Simulation summary

Formula & Space group & Theory & f-ion valence in the Hubbard-I approximation \\
\hline
YbF2 & P-62m & the Hubbard-I limit (on PBEsol, with multiplets scaled to measurement) & 2 \\